At the PW91 level, Zn4Te3S (space group P-43m) shows a calculated electronic band gap of 1.09 eV.
According to DFT-PBEsol, FeB-type LaSi (space group Pnma) has a unit cell dimension a of 8.357 Å, a b of 3.962 Å, a unit-cell edge length c of 5.982 Å, a ρ_calc of 5.600 g cm⁻³, an average nearest-neighbor distance ⟨dNN⟩ of 2.800 Å and a minimum interatomic distance of 2.487 Å. Experimentally, it has a = 8.392, b = 3.999, c = 6.062 Å (X-ray diffraction, on the paper's own axes) and a density of 5.43 g/cm³ (X-ray).
At the DFT-PBE level, the (11-20) surface of ZnSiN2 (space group P3m1) (9.1 Å film) (remark: doubtful: it includes the strain energy of another functional's geometry) shows a surface energy σ of 0.87 J/m^2.
According to PW91, the neutral V_Si defect (site 1 of 2) in GeO8Si3 (space group C2) (24 atoms/cell) has a calculated width of the largest electronic gap close to EF of 2.940 eV and a calculated E_LUMO − E_HOMO of 1.089 eV.
At the DFT (r2SCAN) level, lacunar spinel GaSe8Ta4 shows a calculated electronic band gap of 0.00 eV. In experiments on it, the band gap is 0.12 eV (cubic lacunar spinel, 300 K, optical conductivity).
According to MACE-MPA-0 (machine-learned potential), Ga-I(010) (t_film = 15.3 Å) has a surface energy σ of 0.60 J/m^2. Experiment gives Ga (Cmce) a mean surface energy of 0.77 J/m² (293 K).
At the DFT-PBEsol level, the Si_Ga defect (site 2 of 2) in AlAs4Ga3 (space group P-4m2) ((001)-oriented, in-plane biaxial strain of +1%, 1 of 12 sites doped) shows a unit cell dimension a of 4.066 Å, a unit-cell edge length c of 11.11 Å, a mean distance between the dopant and its 4 nearest neighbours of 2.404 Å and a volume change per atom of -0.309 %.
At the HSE06@PBE level, the neutral S_Pt defect in HfPtS2Se2 (space group Pm) (24 atoms/cell) shows a calculated width of the largest electronic gap close to EF of 1.196 eV and a calculated E_LUMO − E_HOMO of 1.196 eV.
At the DFT-PBE level, GeSb2Se2Te2 (space group F222) shows a mean atomic volume of 30.0 Å3/atom.
At the PBE+D3(BJ) level, the neutral v_Ta defect in Se4TaV (space group P-6m2) (24-atom supercell, elemental reference states) shows an energy of formation of 4.04 eV.
According to DFT-PBEsol, the (001) surface of CsSi (space group Cmcm) (7.8 Å film) has an E_vac − E_VBM of 2.34 eV.
According to HSE06@PBE, orthorhombic GeN2Zn(100) (t_film = 10.9 Å) has a calculated lowest direct bandgap of 2.400 eV. As measured, bulk GeN2Zn (Pna21) has a band gap of 3.2 eV (powder, diffuse reflectance at room temperature).
At the r2SCAN0 level, the neutral Ga_In defect in GaInS3 (space group R32) (30 atoms/cell) (remark: doubtful: the k-points may have missed a band edge, or a crossing of bands) shows a calculated width of the largest electronic gap close to EF of 2.456 eV and a calculated E_LUMO − E_HOMO of 2.456 eV. Measurements on undoped GaInS3 (P61) find a band gap of 2.73 eV (imaging spectroscopic ellipsometry).
According to r2SCAN+rVV10, Al2CoRh(110) (space group P4/mmm) (t_film = 4.2 Å) (remark: doubtful) has a work function of 4.71 eV.
According to DFT-PBEsol, the (11-20) surface of In3GaP4 (space group R3m) (8.2 Å film) has an average nearest-neighbor distance ⟨dNN⟩ of 2.453 Å, a slab thickness between the outermost nuclei of 6.792 Å and a minimum interatomic distance of 2.320 Å.
At the HSE06@PBE level, B2NP(11-20) (space group R3m) (t_film = 8.7 Å) shows a calculated lowest direct bandgap of 1.869 eV.
At the SevenNet-l3i5 (machine-learned potential) level, MoNb(100) (space group Cmmm) (t_film = 9.7 Å) shows a surface energy σ of 2.51 J/m^2.
At the DFT-PBEsol level, the neutral V_Se defect in trigonal Se (27 atoms/cell) shows an avg. 1NN radial relaxation around the defect (+ outward, − inward) of -0.210 Å and a max. displacement of host atoms of 0.253 Å.
At the DFT-PBEsol level, CoCu3(001) (space group C2/c) (t_film = 3.5 Å) shows an average nearest-neighbor distance ⟨dNN⟩ of 2.363 Å, a slab thickness between the outermost nuclei of 1.772 Å and a minimum interatomic distance of 2.194 Å.
According to DFT-PBE, the neutral V_O defect (3-fold site) in a sheet of H4MgO4Zn (20 atoms/cell) has a distance between the outermost atomic planes of 4.020 Å, an avg. 1NN radial relaxation around the defect (+ outward, − inward) of -0.907 Å and a max. displacement of host atoms of 0.931 Å.
According to DFT-PBE, the neutral O_i defect in GaIn3N4 (space group P6_3mc) (32-atom supercell, elemental reference states) (remark: doubtful: it includes the strain energy of another functional's geometry) has an energy of formation of 1.84 eV.
According to MS2, alpha-GeTe(11-20) (space group R3m) (t_film = 8.5 Å) has a CBM depth below vacuum of 4.17 eV. In experiments on GeTe (R3m), the electron affinity is 4.2 eV (2e+20 carriers per cm³, from Al-Al2O3-GeTe junction, tunnelling).
According to DFT (r2SCAN), Ge2Si9Sn (space group P31m) has a calculated electronic band gap of 0.50 eV.
According to DFT-PBE, the Zn_Ga defect in AuGaTe2 (space group P3m1) (doped with 25% zinc) has a mean density of states in a window of roughly ±0.4 eV centred on EF of 0.254 states/eV per atom.
At the PET-OMat-S (machine-learned potential) level, GeBi2Te4 (space group R3m) (remark: doubtful: it includes the strain energy of another functional's geometry) shows a heat of formation of -0.17 eV per atom. Experimentally, GeBi2Te4 (R-3m) has a formation enthalpy of -149.8 kJ/mol (powder, 298 K, EMF of concentration cells).
At the hybrid DFT (HSE06) level, ilmenite MgO3Ti shows a calculated width of the largest electronic gap close to EF of 5.174 eV and a calculated E_LUMO − E_HOMO of 5.174 eV. As measured, MgO3Ti (R-3) has a band gap of 3.7 eV (geikielite).
At the PET-MAD-S 1.6 (machine-learned potential) level, MoSi8W3(010) (space group Cmmm) (t_film = 11.8 Å) shows a surface energy σ of 2.15 J/m^2.
At the DFT (LDA) level, CHf4N3 (space group Pm-3m) shows an isotropic aggregate VS of 3.709 km s⁻¹ and a Debye temperature ΘD from the average sound velocity of 544.8 K.
At the PET-OMAD-S (machine-learned potential) level, SeTe3Zn4 (space group Amm2) shows a bulk modulus K of 51 GPa.
At the DFT (LDA) level, Ru(001) (space group Fm-3m) (t_film = 16.9 Å) (remark: doubtful: it includes the strain energy of another functional's geometry) shows a surface energy σ of 3.68 J/m^2.
At the PBE+D3(BJ) level, AsLi3(11-20) (space group P6/mmm) (t_film = 11.3 Å) shows a CBM depth below vacuum of 2.97 eV.
At the DFT-PBEsol level, the Te_Sb defect in chalcopyrite-type Sb2SnZn (1 out of 16) shows a calculated E_LUMO − E_HOMO of 0.000 eV.